* FeB(010) surface (space group Cmcm): DFT-r2SCAN work function φ 4.43 eV; vs measured: FeB (Pnma): work function = 3.6 eV
* Sr7CaMn4Sb4O24 (space group I-4): DFT-HSE06 D_calc 5.88 g/cm3, decomposition energy ΔEd (compound minus competing phases) 7 meV atom⁻¹
* BaSrTi2O6 (space group I4mm): DFT-r2SCAN atomic volume 12.5 Å³ per atom
* BaGa2Si2O8 (space group C2/c): DFT-r2SCAN atomic volume 14.8 Å³ per atom; vs measured: volume = 14.71 Å³/atom (diffraction)
* Ag16Hg7MnSn8Se8S24 (space group Cm): r²SCAN+rVV10 bulk elastic modulus 52 GPa
* ZnBeO2 (space group I-42d): HSE06 (on a learned potential's structures, which DFT didn't relax again where its forces were small, with any size correction from that potential's own relaxations, and in HSE06's lattice) Em (H_i, lowest-barrier path, HSE06) 0.252 eV
* NiIr8 (space group I4/mmm): DFT-r2SCAN formation energy per atom 0.03 eV/atom
* WP (space group P-6m2): DFT-r2SCAN atomic volume 14.5 Å³ per atom; vs measured: WP (Pnma): volume = 14.39 Å³/atom (diffraction)
* LiNbO3-type ZnSnO3, O-site F (F_O): a hydrogen-like model (on r²SCAN+rVV10's band mass) (remark: a hydrogen-like estimate) distance of the deepest charge transition level from the closer band edge, calculated with HSE06 0.01 eV, dopant donor ionisation energy from the conduction-band edge calculated with HSE06 0.01 eV
* Hf4C3As (space group P63/mmc), (10-12) surface: DFT-r2SCAN work function φ 3.62 eV
* AgIn2SbTe2 (space group I-4m2), neutral Te-site vacancy (V_Te), Te-rich conditions: r²SCAN+rVV10 E_form 2.22 eV
* Cs3CdTe3 (space group P-1): r²SCAN+rVV10 net spin moment 0.00 μB per atom